Computed values

Compound, Symmetry, System, Theory, Remark, Result, experimental value
Sc3Se2S2, C2/m, -, r2SCAN+D3(BJ), -, mean atomic volume 20.8 Å^3/atom, -
Cr3VCN, Imm2, -, GGA-PBEsol, -, lowest q = 0 optical phonon frequency ν_opt (minus sign if imaginary) 106.5 cm⁻¹, -
BaSn2O3, C2/c, sheared by +1.5% between the [001] and [010] axes, r2SCAN+D3(BJ)-ATM, -, average ε_∞ 5.400; mean long-wavelength refractive index 2.324, -
Mo4GeC2Sb, P-6m2, -, PET-OMAD-S (machine-learned potential), -, lowest q = 0 optical phonon frequency ν_opt (minus sign if imaginary) 57.91 cm⁻¹, -
Nb3Ru, P4/mmm, -, LDA, -, mean atomic volume 16.0 Å^3/atom, -
Heusler FeCo2Ga, -, "biaxial ε_∥ = +1.6%, (001) plane", optB86b-vdW, -, mean atomic volume 11.5 Å^3/atom, unstrained FeCo2Ga (Fm-3m): volume = 11.80 Å³/atom (diffraction)
MgHgO2, R-3m, at p = 8 GPa, AM05, -, mean atomic volume 12.5 Å^3/atom, -
Sn2Ge7Si3, P3m1, -, PET-OMat-S (machine-learned potential), without LO-TO splitting, highest Γ-point phonon frequency 428 cm⁻¹, -
YInSi2O7, C2, -, HSE06+BSE, -, index of refraction n at a wavelength of 589 nm accounting for electron-hole attraction 1.880, -
Hf2TiRu3Fe3Si3, Imm2, -, SevenNet-0 (machine-learned potential), without LO-TO splitting, highest Γ-point phonon frequency 298 cm⁻¹, -
monoclinic InNbO4, -, -, GGA-PBEsol, -, lowest q = 0 optical phonon frequency ν_opt (minus sign if imaginary) 115.1 cm⁻¹, -
Tl2HSI, P4mm, -, LDA, -, theoretical electronic band gap 0.83 eV, -
BeHF, I2_12_12_1, "(100) biaxial strain, ε_∥ = -3%, ε_⊥ = 0", HSE06+BSE, -, binding energy of the lowest Q = 0 exciton 1.678 eV; photon energy of the first optically allowed exciton resonance 6.478 eV; index of refraction n at a wavelength of 589 nm accounting for electron-hole attraction 1.580, -
WC-type MoN, -, -, LDA, -, "near-Fermi-level density of states (DOS, window half-width ≈ 0.2 eV) 0.518 states/eV per atom; ⟨v_F⟩ 6.543 10⁵ m/s", -
BaZnO2, Cmcm, "biaxial ε_∥ = +3%, (010) plane", PET-OMAD-S (machine-learned potential), -, energy difference ΔE with respect to the unstrained lattice 12.30 meV/atom; average in-plane stress (σ_xx + σ_yy)/2 (tensile > 0) 4.290 GPa, -
Au3In, Pm-3m, -, SG4, -, mean atomic volume 17.9 Å^3/atom, Au3In (Pmmn): volume = 17.98 Å³/atom (diffraction)
FePd2Cu, P4/mmm, +0.75% uniaxial strain along [001], PBEsol+DMFT, -, theoretical electronic band gap 0.00 eV, -
2H-MoTe2, -, -1.5% [1-100] uniaxial strain, r2SCAN+rVV10, -, mean atomic volume 25.5 Å^3/atom, unstrained MoTe2 (P63/mmc): volume = 24.96 Å³/atom (diffraction)
ZrZnCu4, F-43m, using the ZrAuCu4 cell parameters, GGA-PBEsol, -, lowest q = 0 optical phonon frequency ν_opt (minus sign if imaginary) 97.71 cm⁻¹, -
TiPtGe, P-6m2, -, GGA-PBEsol, -, bulk resistivity at room temperature 35.6 μΩ-cm, "TiPtGe (Pnma): resistivity = 1085 μΩ cm (polycrystal, 300 K, four-probe)"
KLaO2, P6_3/mmc, -, GGA-PBEsol, -, mean atomic volume 18.3 Å^3/atom, KLaO2 (R-3m): volume = 18.49 Å³/atom (diffraction)
In5NP4, R3m, -, LDA, doubtful: it includes the strain energy of another functional's geometry, E_form -0.10 eV per atom, -
BaSr2CaSe4, P2/m, -3% uniaxial strain along [100], PET-OMAD-S+D3(BJ) (machine-learned potential), without LO-TO splitting, highest Γ-point phonon frequency 194 cm⁻¹, -
La2InCuSi2, P-6m2, -, PET-OMat-S (machine-learned potential), -, E_form -0.54 eV per atom, -